| formula | space group | theory | result | experiment |
|---|---|---|---|---|
| Rh4IrCu intermetallic | C2/m | DFT-r2SCAN | electronic density of states at the Fermi level N(EF) 1.40 per eV per atom | - |
| MgCu4Zn3 | P4/mmm | DFT-r2SCAN | ρλ along the worst axis 8.58 ×10⁻¹⁶ Ω m² | - |
| HgVS2 | Pmc21 | DFT-r2SCAN | enthalpy of formation -0.80 eV per atom | - |
| Y6Rh5Ga intermetallic | Immm | DFT-r2SCAN | Bader partial charge averaged over Y sites 1.60 e; Bader partial charge averaged over Rh sites -1.70 e; Bader partial charge averaged over Ga sites -1.13 e | - |
| C7H8Br2Pd | Pnma | r2SCAN+rVV10 | distance between the nearest carbon and hydrogen atoms 1.08 angstrom; distance between the nearest palladium and carbon atoms 2.16 angstrom; distance between the nearest palladium and bromine atoms 2.45 angstrom | - |
| TiNiPdAu intermetallic | I-4m2 | DFT-r2SCAN | electronic density of states at the Fermi level N(EF) 0.37 per eV per atom | - |
| Sr2RhPd3Bi4 intermetallic | P-4m2 | r2SCAN+rVV10 | interband ε2 at 0.5 eV 72; interband ε2 at 0.75 eV 37; interband ε2 at 1 eV 29; interband ε2 at 1.25 eV 20; interband ε2 at 1.5 eV 14; interband ε2 at 2 eV 7.8 | - |
| La2PdAg3Sn4 intermetallic | P-4m2 | DFT-r2SCAN | per-atom electron population of the occupied La(5d) states 2.1; band center ε_5d − EF of occupied La states -2.03 eV; per-atom electron population of the occupied La(4f) states 0.1; band center ε_4f − EF of occupied La states -1.45 eV; per-atom electron population of the occupied Pd(4d) states 9.3; band center ε_4d − EF of occupied Pd states -2.98 eV | - |
| C16H12N8S2 | P-1 | r2SCAN+rVV10 | energy above the hull (EAH) 275 meV/atom; cohesive energy Ec 5.06 eV per atom; ρ 1.65 g/cm3 | - |
| ScHf2Cu4Ge4 | Immm | DFT-r2SCAN | N(EF) including spin-orbit coupling 0.30 per eV per atom | - |
| Sr2Au3Al | Pmm2 | DFT-r2SCAN | lightness (L*) 75; a* value 5; CIE 1976 b* coordinate -2; C*ab 5 | - |
| NaSeF5 | Pnma | r2SCAN shifted to the HSE06 gap | photon energy hν at the 1 per micron onset of direct absorption 7.00 eV; theoretical optical absorption onset relative to Eg 0.03 eV; photon energy hν at the 10 per micron onset of direct absorption 7.03 eV; direct optical absorption coefficient α at λ = 589 nm 0.00 per μm; ideal solar cell efficiency η (thickness L = 0.5 μm, direct absorption) 0.0 % | - |
| Ag4Au3In | Immm | DFT-r2SCAN | enthalpy of formation -0.10 eV per atom | - |
| C2H18N8O8P2 | P-1 | r2SCAN+rVV10 | Bader partial charge averaged over C sites 1.82 e; Bader partial charge averaged over H sites 0.52 e; Bader partial charge averaged over P sites 3.87 e; Bader partial charge averaged over O sites -1.51 e; Bader partial charge averaged over N sites -1.08 e | - |
| Ce(PO4)Cl | C2/m | DFT-r2SCAN | electron effective mass for density of states calculations 42 m_e; effective DOS Nc (T = 300 K) 6.7e+21 cm^-3; energy separation between the two lowest conduction bands 0.00 eV; hole mass 1.8 m_e; hole DOS effective mass 11 m_e; effective valence band density of states (300 K) 8.6e+20 cm^-3 | - |
| WNi4Cu intermetallic | C2/m | DFT-r2SCAN | ρλ along the worst axis 13.7 ×10⁻¹⁶ Ω m²; current spin polarization -1 % | - |
| BaPdGa | P213 | DFT-r2SCAN | average Bader volume of Ba 29.3 Å³; average Bader volume of Pd 28.7 Å³; average Bader volume of Ga 23.8 Å³ | - |
| La2MnIr4Ga3 intermetallic | P-4m2 | DFT-r2SCAN | bulk modulus B0 140 GPa | - |
| Ca3Cu7Al2 | R-3m | DFT-r2SCAN | lightness (L*) 85; a* value -1; CIE 1976 b* coordinate 8; C*ab 8 | - |
| Cs2PbI2Br2 | I4/mmm | DFT-HSE06 | theoretical smallest direct gap 2.67 eV; theoretical band gap with SOC 1.79 eV; theoretical smallest same-k valence-to-conduction gap with SOC 1.79 eV | - |
| YMn3(BO3)4 | R3 | r2SCAN+U | Bader partial charge averaged over Y sites 2.32 e; Bader partial charge averaged over Mn sites 1.92 e; Bader partial charge averaged over B sites 2.42 e; Bader partial charge averaged over O sites -1.48 e | - |
| Ba2Cu2P2Te2O13 | C2/c | r2SCAN+U | mean atomic volume 14.0 Å3/atom | volume = 13.79 Å³/atom (293 K, diffraction) |
| K4TlF5 | Immm | DFT-r2SCAN | mean atomic volume 19.4 Å3/atom | - |
| Hg(NH2)Cl | Pmma | r2SCAN+rVV10 | single-crystal elastic constant C44 17.7 GPa; single-crystal elastic constant C55 5.9 GPa; single-crystal elastic constant C66 8.4 GPa | - |